Ca5Ag3 (I4/mcm, tetragonal) by r2SCAN+rVV10 → volume 29 Å³ per atom; vs experiment: volume 30.32 Å³/atom (diffraction)
V2O5 (I4/m, tetragonal) by r2SCAN+D4 → density 2.84 g/cm³; vs experiment: V2O5 (rhombic, Pmmn): density 3.357 g/cm³ (291 K)
KScTe2 (R-3m, rhombohedral) by r2SCAN+rVV10 → formation energy -1.5 eV per atom
NaFe12As6 (P-31m, trigonal) by r2SCAN → largest atomic moment 2.67 μB, magnetisation 1.25 T, size of the spin polarisation at Fermi level 15 %, lead of parallel spins over the best other order 28 meV per magnetic atom